DFT results

Ag₂GeMgO₄ [Pmn2₁]; r2SCAN; volume 13.7 Å³ per atom
As2Se2S [C2/m]; r2SCAN's bands fitted to HSE06's (with spin-orbit coupling); band gap of the bands used, in HSE06 with spin-orbit coupling 1.08 eV
alpha-B₃BiO₆ [C2]; r2SCAN; static permittivity 8.6 [measured: static permittivity = 13.8 (α, single crystal, 298 K, eps33 component, constant stress, impedance method)]
BErO₃ [C2/c]; HSE06 (remark: 4f levels left out); calculated least direct gap 7.47 eV
orthorhombic HfO₃Sr [Pnma]; r2SCAN; electronic permittivity by r2SCAN 4.08
(0001)-oriented NaTe₆Zr₃ surface [P3̄1m]; r2SCAN; surface energy 0.15 J/m²
Mo9NiSi6 [I-42m]; r2SCAN+rVV10; shear modulus 118 GPa; Young's modulus 308 GPa
Ca₂NaO₆Os [P2₁/c]; r2SCAN; volume 12.4 Å³ per atom
chalcopyrite AlCuS₂ [I4̄2d], temperature: 300, mass of: Al, mass: 63.5; Boltzmann equation in the hybrid HSE06, with Al's mass set to 63.5; mean lattice thermal conductivity at 300 K by the Boltzmann equation in HSE06, with one element's mass changed 7.87 W/(m K); lattice thermal conductivity in its best direction at 300 K by the Boltzmann equation in HSE06, with one element's mass changed 8.06 W/(m K); lattice thermal conductivity in its worst direction at 300 K by the Boltzmann equation in HSE06, with one element's mass changed 7.78 W/(m K); ratio of the best direction's lattice thermal conductivity to the worst's at 300 K by the Boltzmann equation in HSE06, with one element's mass changed 1.04; mean lattice thermal conductivity with one isotope of each element at 300 K by the Boltzmann equation in HSE06, with one element's mass changed 7.91 W/(m K); mean width of the phonons, as a share of their frequency, at 300 K by the Boltzmann equation in HSE06, with one element's mass changed 3.24 %
Cu₃HfTe₄ [P2₁/m]; rev-vdW-DF2; energy of formation -0.26 eV per atom
O₈Ta₃ [Pmc2₁]; HSE06; volume 13.4 Å³ per atom [measured: O8Ta3 (Pmma): volume = 13.02 Å³/atom (diffraction)]
BrCa₆I₂N₃ [P3̄m1]; r2SCAN; lattice thermal conductivity in its best direction at 300 K by the Boltzmann equation in r2SCAN 4.83 W/(m K)
AgMg₃Se₄ [Pm3̄m]; r2SCAN+rVV10, from the optical spectrum; plasma energy of the free electrons 3.29 eV
antiperovskite CSnY₃; r2SCAN, Reuss's bound at 300 K; Reuss bulk modulus at 300 K by r2SCAN 83.7 GPa
BiInTe [P3̄m1]; r2SCANh; calculated least direct gap 0.20 eV; density 6.58 g/cm³; energy above competing phases 27 meV/atom
KO₂Tm [R3̄m]; HSE06 (remark: 4f levels left out); calculated least direct gap 5.72 eV; calculated band gap with spin-orbit coupling 5.64 eV
celestine (O₄SSr); r2SCAN+rVV10; shear modulus 25 GPa; Young's modulus 68 GPa [measured: shear modulus = 21.4 GPa (celestite, isotropic polycrystal average)]
CdGe2I6 [P-31m]; HSE06+D3; net moment 0.00 μB per atom
BCrO₄Sr [Pnma]; r2SCAN+U (remark: the magnetic order is undecided); net moment 0.00 μB per atom
O₁₃Sr₅Ti₅ [P1̄], double counting: fixed, bands: r2scan, kelvin: 600; r2SCAN+DMFT at 600 K with a fixed double counting (remark: with mostly assumed scattering); paramagnet's electronic thermal conductivity at 600 K by DMFT 4.6 W/(m K)
ordered Sr₀.₂Ca₀.₈O [C2/m]; HSE06; volume 14.5 Å³ per atom
BiHg₂La [Fm3̄m]; PBEsol; energy of formation -0.52 eV per atom
CoHfSi [Pnma]; r2SCAN; bulk modulus 181 GPa
MoO₆Sn₃ [C2/c]; HSE06, with r2SCAN's spin-orbit correction; calculated band gap in the photodiode 2.19 eV